Computed values

Ag2LiAsTe4 [I-4, No. 82] was studied in PET-OMAD-S (machine-learned potential), where its elastic constant C44 equals 10.09 GPa, its highest zone-centre vibration of the computed cell equals 351.2 cm⁻¹, its Poisson's ratio (Hill average) equals 0.388, its longitudinal speed of sound in a polycrystal equals 2.858 km/s, its transverse speed of sound in a polycrystal equals 1.221 km/s and its elastic Debye temperature equals 132.3 K.

Within r²SCAN, HfZr3V4N4 [I4mm, No. 107] is found to have an energy of formation of -1.36 eV per atom.

Within r²SCAN, LaPtAlSi2 [I4mm, No. 107] is found to have a resistivity at 300 K of 29.0 μΩ cm.

TaRu2Al [I-4m2, No. 119] was studied in r²SCAN+rVV10, where its volume equals 14.6 Å³ per atom.

Within GGA-PBEsol, Ag4Zn2Si2Se3S5 [P1] (+4.5% uniaxial strain along [100], other dimensions held) is found to have a lowest optical phonon at the zone centre (negative if imaginary) of 35.48 cm⁻¹.

HfZr3Ir4As4 [P-43m, No. 215] was studied in GGA-PBEsol, where its highest zone-centre vibration of the computed cell equals 249.3 cm⁻¹ and its energy of mixing from ZrIrAs and HfIrAs in the F-43m structure equals -0.374 meV/atom.

MoN2 [P-6m2] (-1% biaxial strain in the (0001) plane) was studied in GGA-PBEsol (remark: without LO-TO splitting), where its top optical phonon equals 1106 cm⁻¹.

NiTaO4 [I-4m2] was studied in HSE (remark: doubtful: a missing or small moment may come from starting with too little spin, or none), where its volume equals 11.4 Å³ per atom.

Within rVV10, Ta2AgF12 [P-1, No. 2] is found to have a volume of 14.7 Å³ per atom. As measured, Ta2AgF12 (P-1) has a volume of 14.84 Å³/atom (diffraction).

Within SevenNet-l3i5 (machine-learned potential), Ag2CdSiSeTe3 [Cm, No. 8] (remark: without LO-TO splitting) is found to have a top optical phonon of 346 cm⁻¹.

ZrNi6Al [P4/mmm, No. 123] (+3% biaxial strain in the (110) plane, other dimensions held) was studied in DFT-LDA, where its density of states within about 0.2 eV of the Fermi level equals 0.825 states/eV per atom.

LaYIrPd [F-43m] was studied in r²SCAN, where its energy of formation equals -0.81 eV per atom.

NaIn2I3 [Immm] (-3% biaxial strain in the (010) plane) was studied in GGA-PBEsol, where its mean electronic relative permittivity equals 7.048 and its long-wavelength refractive index (mean over directions) equals 2.655.

TiNbTaC3 [Imm2, No. 44] was studied in r²SCAN, where its electron-phonon coupling constant λ equals 0.650 and its electrons' mean free path at 300 K equals 5.052 nm.

Zn2HgAsI3 [Pm, No. 6] was studied in GGA-PBEsol, where its transverse speed of sound in a polycrystal equals 1.233 km/s and its elastic Debye temperature equals 127.4 K.

InAl4Sb4As [R3m] was studied in AM05, where its volume equals 29.3 Å³ per atom.

AlBAsSb [Pmm2, No. 25] (-1% biaxial strain in the (001) plane) was studied in PET-MAD-S 1.6 (machine-learned potential), where its volume equals 20.3 Å³ per atom.

Within r²SCAN, PbMg3Se2Te2 [Amm2, No. 38] is found to have an energy of formation of -1.02 eV per atom.

Pb2Ge3Si3 [Pm, No. 6] was studied in GGA-PBEsol, where its bulk modulus equals 58 GPa.

LiMgGaO3 [Imm2, No. 44] was studied in PBEsol on HSE06 bands + spin-orbit coupling, where its electron mobility at 300 K (mean over directions) equals 238.6 cm²/(V s).

Y2CoGe [Amm2, No. 38] was studied in GGA-PBEsol (remark: without LO-TO splitting), where its top optical phonon equals 228 cm⁻¹.

Within DFT-LDA, YGaF6 [Fm-3m, No. 225] (+2% biaxial strain in the (001) plane) is found to have a calculated band gap of 6.18 eV.

YAgTe2 [P-3m1, No. 164] was studied in PET-OMAD-S+D3(BJ) (machine-learned potential), where its shear modulus (Hill average) equals 26.52 GPa, its Young's modulus (Hill average) equals 69.55 GPa, its elastic constant C11 equals 91.83 GPa, its elastic constant C12 equals 42.56 GPa, its elastic constant C13 equals 47.23 GPa and its elastic constant C33 equals 95.97 GPa.

AgVGe [P4/nmm, No. 129] was studied in GGA-PBEsol, where its energy of formation equals 0.06 eV per atom.